Calculated properties

With PBE, we obtain for AuCdSn2 (P-6m2) (-1.2% uniaxial strain along [11-20]) a density of states within about 0.2 eV of the Fermi energy of 0.476 states/eV per atom, a total energy per atom referenced to zero strain of 0.441 meV/atom and a uniaxial stress (+ tensile, − compressive) of -0.368 GPa.
With r2SCAN+rVV10, we obtain for AlGaN<sub>2</sub> (P3m1) (-1% isotropic strain within the (11-20) plane) a softest optical mode frequency at q = 0 (negative if unstable) of 189.1 cm-1.
With r2SCAN, we obtain for Cd<sub>3</sub>P<sub>2</sub> (Ia-3) a m<sub>e</sub>* of 0.05 m₀. In experiments on Cd3P2 (P42/nmc), the electron mass is 0.045 m_e (single crystal, cyclotron mass, B parallel to fourfold axis, Shubnikov-de Haas).
With LDA, we obtain for NbWS<sub>2</sub>Se<sub>2</sub> (P3m1) (remark: doubtful: it includes the strain energy of another functional's geometry) a formation enthalpy of -0.92 eV atom⁻¹.
With PBE+D3(BJ), we obtain for HfVPtTe<sub>6</sub> (P3m1) a cell length a of 3.902 Å, a c lattice constant of 17.75 Å, a ρ<sub>calc</sub> of 8.440 g cm⁻³, an average nearest-neighbor distance of 2.756 Å, a minimum first-shell coordination distance d<sub>min</sub> of Pt of 2.666 Å and a largest Pt–ligand distance in the first coordination shell of 2.670 Å.
With MACE-MPA-0 (machine-learned potential), we obtain for HfTi<sub>6</sub>C<sub>2</sub>N<sub>5</sub> (R3m) a VRH shear modulus G of 174.9 GPa, an E<sub>Hill</sub> of 430.9 GPa, a c<sub>11</sub> of 489.5 GPa, a c<sub>12</sub> of 136.8 GPa, a c<sub>13</sub> of 169.9 GPa and a c<sub>33</sub> of 476.0 GPa.
Calculations on LaAgO<sub>2</sub> (P6<sub>3</sub>/mmc) (pressure: 5 GPa) with HSE06@PBE yield a theoretical bandgap of 4.33 eV.
With r2SCAN, we obtain for Ge2CO6 (C222) (on the lattice of Si2CO6) (remark: doubtful) a harmonic mean of the directional hole effective masses of 3.136 m₀.
Calculations on RbPbI<sub>2</sub>Br (P4/mmm) (pressure: 3 GPa) with LDA yield a m<sub>e</sub>* of 0.12 m₀.
Calculations on BaAl<sub>2</sub>ZrO<sub>6</sub> (P4/mmm) with PBE yield a m<sub>e</sub>* of 0.63 m₀.
With PBEsol, we obtain for AgLiS (Pnma) a volume of 18.2 Å3/atom.
Calculations on SnPdTe2S2 (P2/m) with r2SCAN yield a density of states within about 0.2 eV of the Fermi energy of 0.192 states/eV per atom.
Calculations on a nanosheet of WS<sub>2</sub> (uniaxially strained by +6% along a shortest lattice vector) with LDA yield a density of states within about 0.2 eV of the Fermi energy of 0.366 states/eV per atom.
Calculations on TaSi<sub>3</sub>C<sub>2</sub>Ge<sub>2</sub> (P3m1) with LDA yield a density of states within about 0.2 eV of the Fermi energy of 0.361 states/eV per atom.
Calculations on In2AlGaO6 (R3) (-2% biaxial strain in the (0001) plane) with PET-MAD-S 1.6 (machine-learned potential) yield a volume of 10.3 Å3/atom.
With PBEsol, we obtain for LaSO (Cmce) (remark: doubtful) a harmonic mean of the directional hole effective masses of 0.882 m₀.
With PBEsol, we obtain for Zr2NO (R-3m) a formation enthalpy of -2.29 eV atom⁻¹.
Calculations on SrCa<sub>3</sub>Zn<sub>2</sub>N<sub>4</sub> (Amm2) (-0.75% isotropic strain within the (001) plane) with PBEsol yield a theoretical bandgap of 0.64 eV.
Calculations on Sc2Ni2Sn (P4/mbm) with PBE yield a volume of 17.2 Å3/atom. Experimentally, it has a volume of 17.00 Å³/atom (diffraction).
Calculations on ZrSnGe<sub>4</sub>Si<sub>2</sub>O<sub>16</sub> (Cm) (uniaxial ε_[001] = -2.4%, ε<sub>⊥</sub> = 0) with optB88-vdW yield a theoretical E<sub>g</sub> (direct) of 2.252 eV.
Calculations on MgCd<sub>3</sub>S<sub>2</sub>Se<sub>2</sub> (Cm) (-3% isotropic strain within the (001) plane) with SevenNet-l3i5+D3(BJ) (machine-learned potential) yield a total energy per atom referenced to zero strain of 7.442 meV/atom and a half-trace of the in-plane stress tensor (compression negative) of -1.511 GPa.
Calculations on YTaO<sub>4</sub> (P-4m2) with HSE06 yield a theoretical E<sub>g</sub> (direct) of 4.261 eV. As measured, YTaO4 (C2/c) has an optical gap of 5.0 eV (single crystal, absorption edge from Tauc plots of polarized transmittance).
With MACE-MPA-0 (machine-learned potential), we obtain for EuZn<sub>2</sub>CSe (P3m1) (-1% isotropic strain within the (0001) plane) a volume of 17.7 Å3/atom.
Calculations on VMoSSe3 (P3m1) with PBE+D3(BJ) yield a density of states within about 0.2 eV of the Fermi energy of 0.325 states/eV per atom, a spin polarisation near the Fermi level of -43.60 % and a largest on-site spin moment of 0.746 Bohr magnetons.
With MACE-MPA-0 (machine-learned potential), we obtain for GaAlNP (Pmm2) (+1% isotropic strain within the (010) plane) a total energy per atom referenced to zero strain of 1.759 meV/atom and a half-trace of the in-plane stress tensor (compression negative) of 1.845 GPa.
Calculations on SnPtS4 (P-3m1) with PBE+D3(BJ) yield a harmonic mean of the directional hole effective masses of 1.398 m₀.
With PBEsol, we obtain for Sc<sub>3</sub>In<sub>2</sub>N<sub>5</sub> (R-3m) (-2% axial strain in the [0001] direction) a cell length a of 3.236 Å, a c lattice constant of 38.40 Å, a ρ<sub>calc</sub> of 6.219 g cm⁻³, an average nearest-neighbor distance of 2.254 Å, a minimum first-shell coordination distance d<sub>min</sub> of In of 2.296 Å and a largest In–ligand distance in the first coordination shell of 2.298 Å.
Calculations on HfTi<sub>4</sub>Se<sub>10</sub> (P-3m1) (-0.75% isotropic strain within the (0001) plane) with PBE+D3(BJ) yield a strain component in the direction normal to (0001) of 0.330 %.
Calculations on orthorhombic CrVO<sub>4</sub> (Cmcm) with PBE (remark: not the ground state; doubtful) yield a harmonic mean of the directional hole effective masses of 1.928 m₀.
Calculations on LaGaIn<sub>2</sub>O<sub>6</sub> (R3) with PBE yield a formation enthalpy of -2.03 eV atom⁻¹.
With PBE0@PBE, we obtain for Ga<sub>2</sub>SeS (P-3m1) a theoretical E<sub>g</sub> (direct) of 2.719 eV.
Calculations on HfZr<sub>3</sub>O<sub>8</sub> (R-3m) with MACE-MPA-0 (machine-learned potential) yield a c<sub>44</sub> of 158.9 GPa, a Hill-averaged Poisson ratio of 0.335, a v<sub>L</sub> (polycrystal) of 7.023 km s⁻¹, a transverse sound velocity v<sub>t</sub> of the polycrystalline aggregate of 3.497 km s⁻¹ and a Debye temperature derived from elastic moduli of 520.6 K.